DFT-r2SCAN run on ordered Sc2GeTe0.25Se0.75 (R-3m) finished: incompressibility = 77 GPa
rev-vdW-DF2 run on TiS2 (P6_3mc) finished: incompressibility = 39 GPa [experiment: TiS2 (P-3m1): bulk modulus 45.9 GPa (by x-ray diffraction under pressure)]
SOGGA run on TlUF6 (R-3) finished: incompressibility = 16 GPa
rev-vdW-DF2 run on CH4N2Te (P4/nmm) finished: incompressibility = 18 GPa
DFT-HSE06 run on LaY4 (Cmmm) finished: incompressibility = 35 GPa
PET-OMat-S (machine-learned potential) run on FeCo2Ni (P4/mmm) finished: incompressibility = 174 GPa
MACE-MPA-0 (machine-learned potential) run on Ag2AuSbTe4 (I-42m) finished: incompressibility = 36 GPa
PET-OMat-S (machine-learned potential) run on Pt7Sn (Fm-3m) finished: incompressibility = 209 GPa
DFT-r2SCAN run on IrPt4Ni3 (I4/mmm) finished: incompressibility = 253 GPa
SevenNet-0 (machine-learned potential) run on WIr2Co (Ama2) finished: incompressibility = 290 GPa
DFT-r2SCAN run on ZrGe2O6 (P-31m) finished: incompressibility = 235 GPa
DFT-PBEsol run on PbSbAsO6 (P312), lattice parameters set to BaSbAsO6 values finished: incompressibility = 83 GPa
PET-OMat-S (machine-learned potential) run on Nb2TaC2 (C2/c) finished: incompressibility = 228 GPa
DFT-PBEsol run on AgSbO (Pnma) finished: incompressibility = 53 GPa
PET-MAD-S 1.6+D3(BJ) (machine-learned potential) run on ScAg2BiS4 (P2/m) finished: incompressibility = 73 GPa
DFT-PBEsol run on Ta3Ni (Pm-3n), lattice parameters set to Ta3Pd values finished: incompressibility = 171 GPa